{"compound": "ZnSb2", "space_group": "P4_12_12, tetragonal", "method": "r2SCAN+rVV10", "volume [Å³ per atom]": 30.6}
{"compound": "Ir2BaP2", "space_group": "P3_221, trigonal", "method": "r2SCAN", "volume [Å³ per atom]": 19.6, "lab value": "Ir2BaP2 (I4/mmm): volume = 19.58 Å³/atom (diffraction)"}
{"compound": "Bi2BaLi6Te", "space_group": "R3m, rhombohedral", "method": "HSE06+D3", "volume [Å³ per atom]": 21.4}
{"compound": "La2AlI3", "space_group": "P4/nmm", "method": "r2SCAN", "volume [Å³ per atom]": 35.7}
{"compound": "WBeN2", "space_group": "P6_3mc, hexagonal", "method": "HSE06", "volume [Å³ per atom]": 8.8}
{"compound": "(SF3)(BF4)", "space_group": "P213", "method": "rev-vdW-DF2", "volume [Å³ per atom]": 14.2, "lab value": "(SF3)(BF4) (Pnma): volume = 13.77 Å³/atom (diffraction)"}
{"compound": "AlTiB4", "space_group": "P6/mmm, hexagonal", "method": "r2SCAN", "volume [Å³ per atom]": 8.5}
{"compound": "TaLuCa2N4", "space_group": "P2/c, monoclinic", "method": "HSE06", "volume [Å³ per atom]": 13.1}
{"compound": "CdZnSb4", "space_group": "P41", "method": "r2SCAN", "volume [Å³ per atom]": 33.5}
{"compound": "Al2Zn3Sr", "space_group": "P6/mmm, hexagonal", "method": "r2SCAN", "volume [Å³ per atom]": 19.0}
{"compound": "NiMgO2", "space_group": "I4_1/amd, tetragonal", "method": "r2SCAN+U", "volume [Å³ per atom]": 9.2}
{"compound": "HfBa2KTe5", "space_group": "Cmcm, orthorhombic", "method": "r2SCAN+rVV10", "volume [Å³ per atom]": 34.0}